| Crystal | Symmetry | Case | Theory | Remark | Result | observed |
|---|---|---|---|---|---|---|
| tetragonal Si<sub>3</sub>Ge<sub>2</sub>Sn | I-4m2 | pressurized to 3 GPa | DFT (PBEsol) | - | lowest zone-center optical phonon frequency (negative if imaginary) 55.40 cm-1; κ<sub>l</sub>,avg (300 K) 21.50 W/m-K; phonon thermal conductivity perpendicular to the c-axis at 300 K 25.30 W/m-K; direction-averaged lattice contribution to the thermal conductivity at 300 K with every element isotopically pure 23.49 W/m-K | - |
| tetragonal Al<sub>2</sub>InPAs<sub>2</sub> | I-4m2 | - | DFT (LDA) | - | polycrystalline transverse sound velocity 2.992 km/s; Debye temperature from elastic constants 349.1 K | - |
| orthorhombic HfLaNO<sub>2</sub> | I2<sub>1</sub>2<sub>1</sub>2<sub>1</sub> | - | vdW-DF-cx | - | theoretical energy gap 2.39 eV | HfLaNO2 (Pnma): band gap 3.35 eV |
| rhombohedral PbSn<sub>3</sub>Mo<sub>4</sub>O<sub>16</sub> | R3 | - | hybrid DFT (HSE06) | - | maximum zone-centre vibrational frequency of the computational cell 975.4 cm-1; energy relative to the composition-weighted average of MoSnO<sub>4</sub> and MoPbO<sub>4</sub> in their P213 forms -0.955 meV/atom | - |
| ScSF | P4/nmm | on the lattice of YSF | DFT (PBEsol) | doubtful | ε(0) 71.4 | - |
| cubic RbCsSiH<sub>6</sub> | F-43m | - | DFT (r2SCAN) | - | direction-averaged optical dielectric constant 2.862; n<sub>∞</sub> (orientational average) 1.692; Δn (n<sub>e</sub> − n<sub>o</sub>) 0.000 | - |
| tetragonal AlTiSb | P4/nmm | - | DFT (r2SCAN) | - | density of states within about 0.2 eV of the Fermi energy 0.734 states/eV per atom; orientationally averaged unscreened plasma frequency 4.367 eV; ab-plane unscreened plasma frequency 4.925 eV; ħω_p,c 2.949 eV; direction-averaged ρλ 11.83 10⁻¹⁶ Ω m²; resistivity–mean free path product in the basal plane 9.737 10⁻¹⁶ Ω m² | - |
| rhombohedral AuLiH<sub>2</sub> | R-3m | ε_[11-20] = -2%, uniaxial | DFT (LDA) | - | atomic volume 9.7 Å3/atom | - |